First-principles data

When MgIn5S8 in F-43m is calculated with r²SCAN, the rigidity modulus is 18 GPa and the modulus of elasticity in tension is 49 GPa.
We ran r2SCAN+U on NiNaB<sub>3</sub>O<sub>7</sub> in Cmme, #67 and found that its rigidity modulus is 121 GPa and its modulus of elasticity in tension is 295 GPa.
We ran r²SCAN on IrV<sub>2</sub>C in P6<sub>3</sub>/mmc, #194 and found that its rigidity modulus is 160 GPa and its modulus of elasticity in tension is 405 GPa.
When Cr<sub>2</sub>Al<sub>7</sub>Y<sub>2</sub>Ca<sub>4</sub>SiO<sub>24</sub> in P1, #1 is calculated with r2SCAN+U, the rigidity modulus is 97 GPa and the modulus of elasticity in tension is 243 GPa.
We ran r²SCAN on HfN in P6<sub>3</sub>/mmc, #194 and found that its rigidity modulus is 190 GPa and its modulus of elasticity in tension is 464 GPa. Experiment gives HfN (cubic, Fm-3m) a shear modulus of 202 GPa. Experiment gives HfN (rock salt, Fm-3m) a Young's modulus of 498 GPa (orientation average from single-crystal elastic constants).
We ran r²SCAN on RhBa<sub>2</sub>C<sub>2</sub> in P-3m1, #164 and found that its rigidity modulus is 14 GPa and its modulus of elasticity in tension is 39 GPa.
We ran r2SCAN+rVV10 on Sn<sub>2</sub>Rb<sub>2</sub>S<sub>3</sub> in I2<sub>1</sub>3, #199 and found that its rigidity modulus is 3 GPa and its modulus of elasticity in tension is 7 GPa.
When HfZrN in P3m1 is calculated with r²SCAN, the rigidity modulus is 83 GPa and the modulus of elasticity in tension is 213 GPa.
When Ge<sub>2</sub>WO<sub>5</sub> in P2<sub>1</sub>/c, #14 is calculated with r²SCAN, the rigidity modulus is 9 GPa and the modulus of elasticity in tension is 22 GPa.
We ran r2SCAN+rVV10 on GeO<sub>2</sub> in Fdd2, #43 and found that its rigidity modulus is 16 GPa and its modulus of elasticity in tension is 41 GPa. Experimentally, GeO2 (amorphous, glass) has a Young's modulus of 43.3 GPa. Experimentally, GeO2 (rutile, P42/mnm) has a shear modulus of 150.9 GPa (293 K, Hill average of single-crystal elastic constants, ultrasonic pulse).
When Nd<sub>2</sub>O<sub>3</sub> in P-3m1, #164 is calculated with r2SCAN+rVV10, the rigidity modulus is 51 GPa and the modulus of elasticity in tension is 136 GPa.
When VP<sub>2</sub>O<sub>7</sub> in C2/c, #15 is calculated with r2SCAN+U, the rigidity modulus is 39 GPa and the modulus of elasticity in tension is 84 GPa.
We ran r²SCAN on TiY<sub>4</sub>N<sub>5</sub> in I4/mmm, #139 and found that its rigidity modulus is 133 GPa and its modulus of elasticity in tension is 319 GPa.
When CuPdHf<sub>4</sub> in Cmmm, #65 is calculated with PBEsol, the rigidity modulus is 60 GPa and the modulus of elasticity in tension is 156 GPa.
When USr<sub>3</sub>O<sub>6</sub> in P2<sub>1</sub>/c, #14 is calculated with r²SCAN, the rigidity modulus is 45 GPa and the modulus of elasticity in tension is 118 GPa.
We ran r2SCAN+rVV10 on In<sub>5</sub>Te<sub>6</sub> in R-3m, #166 and found that its rigidity modulus is 15 GPa and its modulus of elasticity in tension is 40 GPa.
We ran r²SCAN on Pd<sub>2</sub>SbTe in P-6m2, #187 and found that its rigidity modulus is 29 GPa and its modulus of elasticity in tension is 79 GPa.
We ran r2SCAN+rVV10 on Ir<sub>2</sub>Sc<sub>3</sub> in I4/mmm, #139 and found that its rigidity modulus is 57 GPa and its modulus of elasticity in tension is 145 GPa.
We ran r²SCAN on AgZnGaS3 in C2221 and found that its rigidity modulus is 26 GPa and its modulus of elasticity in tension is 69 GPa.
When Mg2SnSiN4 in I-4 is calculated with r²SCAN, the rigidity modulus is 84 GPa and the modulus of elasticity in tension is 214 GPa.
When TiOF in P42/m is calculated with r²SCAN, the rigidity modulus is 56 GPa and the modulus of elasticity in tension is 148 GPa.
When TaBSe in Cmcm is calculated with r²SCAN, the rigidity modulus is 42 GPa and the modulus of elasticity in tension is 102 GPa.
When ordered As<sub>2</sub>Te<sub>1.5</sub>Se<sub>1.5</sub> in R3m, #160 is calculated with r2SCAN+D4, the rigidity modulus is 21 GPa and the modulus of elasticity in tension is 51 GPa.
We ran r2SCAN+rVV10 on Ga<sub>2</sub>Ca<sub>3</sub>P<sub>4</sub> in C2/c, #15 and found that its rigidity modulus is 38 GPa and its modulus of elasticity in tension is 95 GPa.
We ran PBEsol on V2NH in R-3m and found that its rigidity modulus is 150 GPa and its modulus of elasticity in tension is 380 GPa.
We ran r²SCAN on WCdSr<sub>2</sub>O<sub>6</sub> in P2<sub>1</sub>/c, #14 and found that its rigidity modulus is 55 GPa and its modulus of elasticity in tension is 146 GPa.
When L12 AlTi<sub>3</sub> in Pm-3m, #221 is calculated with r²SCAN, the rigidity modulus is 68 GPa and the modulus of elasticity in tension is 169 GPa. In the lab, AlTi3 (P63/mmc) shows a shear modulus of 59 GPa and a Young's modulus of 145 GPa (polycrystal, 298 K, stoichiometric binary).
We ran r²SCAN on Ti3MoNi in R3m and found that its rigidity modulus is 64 GPa and its modulus of elasticity in tension is 169 GPa.
We ran r2SCAN+rVV10 on TeSe<sub>2</sub> in P-3m1, #164 and found that its rigidity modulus is 19 GPa and its modulus of elasticity in tension is 47 GPa.
When Ga<sub>4</sub>SrLi in P6/mmm, #191 is calculated with r²SCAN, the rigidity modulus is 24 GPa and the modulus of elasticity in tension is 61 GPa.
We ran r²SCAN on TlMo6O17 in P-3m1 and found that its rigidity modulus is 40 GPa and its modulus of elasticity in tension is 100 GPa.
When WBa<sub>3</sub>N<sub>4</sub> in Pbca, #61 is calculated with r²SCAN, the rigidity modulus is 21 GPa and the modulus of elasticity in tension is 56 GPa.